DFT results

GGA-PBEsol run on Ca3Sr (Pm-3m) finished: calculated energy gap = 0.00 eV
GW (G₀W₀@PBE) run on wurtzite lithium fluoride finished: calculated energy gap = 12.01 eV; vs observed: LiF (Fm-3m): band gap 13.7 eV (single crystal, direct)
GGA-PBE run on PdPtTe2 (P-3m1, No. 164), +2.4% uniaxial strain along [1-100] finished: calculated energy gap = 0.00 eV
GGA-PBEsol run on PbHgSSe (R3m, No. 160), at 3 GPa finished: calculated energy gap = 0.50 eV
r²SCAN run on Ni4TiGeO8 (F-43m), +2.25% biaxial strain in the (111) plane finished: calculated energy gap = 1.86 eV
HSEsol run on TiBiSc2O6 (R3, No. 146) finished: calculated energy gap = 0.87 eV
GGA-PBEsol run on In2Ga4ScAlSe12 (P1, No. 1), +1.5% biaxial strain in the (010) plane, other dimensions held finished: calculated energy gap = 0.53 eV
HSE06@PBE run on cubic diindium trioxide finished: calculated energy gap = 2.52 eV; vs observed: band gap 2.61 eV (indirect)
PBEsol+U run on MnFeBr4, two-dimensional structure finished: calculated energy gap = 2.41 eV
HSE run on alpha-cuprous tetrachloroaluminate, +4.5% shear strain between [001] and [110] finished: calculated energy gap = 4.50 eV; vs observed: unstrained CuAlCl4 (P-42c): optical gap 4.3 eV (powder, diffuse reflectance edge)
GGA-PBEsol run on ZrRuC (P-62m) finished: calculated energy gap = 0.00 eV
r²SCAN run on Nb2O5 (P2/m), -3% uniaxial strain along [010] finished: calculated energy gap = 2.34 eV; vs observed: unstrained Nb2O5 (monoclinic, P2/m): band gap 3.1 eV (powder, diffuse reflectance spectroscopy)
GW (G₀W₀@PBE) run on SrAl2TiO6 (P4/mmm, No. 123) finished: calculated energy gap = 1.21 eV
r²SCAN run on PbSiCSn (P3m1, No. 156) finished: calculated energy gap = 0.00 eV
PBE+D3(BJ) run on Ga3PAsSb (Imm2, No. 44) (remark: doubtful: the gap is so narrow that the bands may be crossed or inverted) finished: calculated energy gap = 0.10 eV
GW (G₀W₀@PBEsol) run on ordered Ge0.25Si0.75 (P-4m2, No. 115) finished: calculated energy gap = 0.85 eV